With SevenNet-l3i5 (machine-learned potential), we obtain for AuIn3P2Te2 (space group P-4m2) a volume of 30.3 Å³ per atom.
With GGA-PBEsol, we obtain for Au2AgSn4 (space group R-3m) (at 6 GPa) a volume of 22.0 Å³ per atom.
With HSE06+D3(BJ), we obtain for Hf3Te2 (space group I4/mmm) a volume of 22.9 Å³ per atom.
Calculations on WSn4C5 (space group P3m1) with optB88-vdW yield a volume of 16.2 Å³ per atom.
With GGA-PBEsol, we obtain for Ti2Ta2AgCu5 (space group P4mm) a volume of 14.3 Å³ per atom.
Calculations on CaLaSe2 (space group P4/mmm) (+1.5% biaxial strain in the (001) plane) with HSE yield a volume of 28.0 Å³ per atom.
Calculations on Lu3ScGe4 (space group Cm) (-2% biaxial strain in the (010) plane) with MACE-MPA-0 (machine-learned potential) yield a volume of 20.5 Å³ per atom.
With MACE-MPA-0 (machine-learned potential), we obtain for Li5Si (space group P-62m) a volume of 16.0 Å³ per atom.
Calculations on TiPt8 (space group I4/mmm) with PET-OMat-S (machine-learned potential) yield a volume of 15.4 Å³ per atom. As measured, TiPt8 (I4/mmm) has a volume of 14.96 Å³/atom (diffraction).
Calculations on HfGe2SSe5 (space group Cm) with HSE06+D3 yield a volume of 24.4 Å³ per atom.
With DFT-LDA, we obtain for PbS3 (space group P2_1/m) (at 1.5 GPa) a volume of 21.9 Å³ per atom.
With GGA-PBEsol, we obtain for TaTi3C2V2 (space group Pmm2) a volume of 13.7 Å³ per atom.
With r²SCAN, we obtain for Lu2TaN3O (space group Immm) a volume of 13.2 Å³ per atom.
Calculations on Cs2RbTl3I6 (space group C2/m) with r²SCAN yield a volume of 49.8 Å³ per atom.
Calculations on Mg2ZnSn3O6 (space group Cm) with MACE-MPA-0 (machine-learned potential) yield a volume of 17.1 Å³ per atom.
With SevenNet-l3i5 (machine-learned potential), we obtain for Sb2TeO6 (space group Ccce) a volume of 14.0 Å³ per atom.